Simulation summary

| Formula | Symmetry | Functional | Remark | Result | experiment |
|---|---|---|---|---|---|
| Li$_2$BeSiTe$_4$ | No. 7 | r2SCAN | - | ρ$_{calc}$ 4.21 g/cm³; cohesive energy 3.19 eV/atom | - |
| Yb2BeSi2O7 | P-421m | r²SCAN, quasi-harmonic to first order | - | direction-averaged linear expansion coefficient α$_L$(300 K) computed with the r2SCAN functional 7.9 10⁻⁶/K; average linear thermal expansion coefficient from 300 to 1000 K calculated with r2SCAN 9.4 10⁻⁶/K; mode-averaged Grüneisen parameter at room temperature calculated with the r²SCAN functional 1.13; r2SCAN thermal pressure coefficient at room temperature 2.74 MPa/K | - |
| Br<sub>2</sub>PSbZn<sub>4</sub> | No. 82 | r2SCAN | - | ρ$_{calc}$ 4.59 g/cm³; energy above the convex hull of competing phases 44 meV per atom; cohesive energy 2.27 eV/atom | - |
| PdAsS | No. 29 | r²SCAN, from the optical spectrum | - | plasma frequency ω$_p$ of the free electrons 3.40 eV | - |
| niobium oxide dibromide | No. 8 | rev-vdW-DF2 | - | magnetic moment per atom 0.00 μB/atom | - |
| fluorite-type LuH2 | Fm-3m | PBEsol | - | smallest principal value of the phonon-limited resistivity tensor at room temperature 11.55 μΩ cm; ρ$_{max}$/ρ$_{min}$ over crystal directions 1.00; ρ$_{ph}$(77 K) from Ziman's resistivity formula 1.97 μΩ cm; relative temperature coefficient of the electron-phonon resistivity, d(ln ρ)/dT, at room temperature 0.40 % per K; Drude transport lifetime τ$_{tr}$ at room temperature 16.0 fs; plasma frequency (PBEsol) 5.14 eV | - |
| lutetium pyrosilicate | No. 12 | HSE06 | - | cell volume per atom 12.6 A^3/atom | volume 12.51 Å³/atom (293 K, diffraction) |
| calcium scandium germanide (CaScGe) | No. 129 | r²SCAN+rVV10 | - | cell volume per atom 24.6 A^3/atom | - |
| lithium magnesium phosphate | No. 82 | r2SCAN | without LO-TO splitting | top zone-centre optical mode 1038 cm^-1 | - |
| Y5PdTe4 | I4/m | r²SCAN, from the optical spectrum | - | plasma frequency ω$_p$ of the free electrons 1.88 eV | - |
| sodium tin arsenide (NaSnAs) | No. 186 | HSE06 | - | calculated min. direct gap 1.36 eV | smallest direct gap 0.76 eV (powder, diffuse reflectance) |
| PbAu2(CN)4 | I4/mmm | r²SCAN+rVV10 | - | magnetic moment per atom 0.00 μB/atom | - |
| B20 CoSi | P213 | r2SCAN | - | −ε$_1$/ε$_2$ at 633 nm 0.00; optical reflectivity at a wavelength of 633 nm 42 %; visible light transmittance of a film 10 nm thick 28 %; variation of reflectance R with polarisation at 633 nm 0 points; average interband ε$_2$ from 800 to 2500 nm 27.6; volume-normalized absorption cross-section of a small spherical particle in water, averaged over λ = 700–1350 nm 5.2 μm² per μm³ | - |
| RbYTe2 | P63/mmc | r²SCAN+rVV10 | - | r2SCAN BTE phonon thermal conductivity κ$_{ph}$ in the direction of poorest heat conduction at room temperature 1.97 W/m-K; coherence fraction κ$_C$/(κ$_P$ + κ$_C$) at room temperature from r2SCAN BTE calculations 3 %; average relative linewidth ⟨Γ/ω⟩ at room temperature from the r2SCAN phonon Boltzmann equation 1.4 %; highest-to-lowest directional ratio of lattice thermal conductivity κ$_l$ at room temperature obtained by solving the BTE with r2SCAN force constants 1.57; mean free path above which phonons carry half of the heat at room temperature (Boltzmann transport, r²SCAN) 15.7 nm; r2SCAN-BTE orientationally averaged lattice thermal conductivity at room temperature in the isotopically pure limit 2.75 W/m-K | - |
| potassium copper titanium telluride (KCuTiTe$_3$) | No. 63 | r²SCAN+rVV10 | - | magnetic moment per atom 0.00 μB/atom | - |
| tetradymite-type Hf$_2$PTe$_2$ | - | r²SCAN, from the Fermi surface | - | average plasma frequency 3.95 eV | - |